Mo3Rb2O10 (C2/c) was studied in hybrid DFT (HSE06), where its theoretical bandgap energy equals 4.91 eV.
AlSiCN (P3m1) was studied in DFT (r2SCAN), where its crystal density equals 3.24 g/cc, its energy relative to the most stable decomposition products equals 38 meV/atom and its cohesive energy of the solid equals 6.09 eV/atom.
Within hybrid DFT (HSE06), Al3NaO6H2 (R-3m) is found to have a theoretical minimum direct band gap of 7.42 eV.
Al6Cu3Fe (P-3m1) was studied in DFT (r2SCAN), where its formation energy equals -0.25 eV/atom.
MoO2 (Pnma) was studied in DFT (r2SCAN), where its mean atomic volume equals 10.8 Å^3/atom. As measured, MoO2 (P21/c) has a volume of 10.96 Å³/atom (diffraction).
GaBa3N3H2 (P21) was studied in DFT (r2SCAN), where its mean atomic volume equals 18.4 Å^3/atom.
Within DFT (r2SCAN), Li5AsO5 (C2/m) is found to have a r2SCAN high-frequency relative permittivity of 3.15.
Within r2SCAN+rVV10, the (001) face of Zn2Hg (Cmcm) is found to have a vacuum work function of 4.17 eV.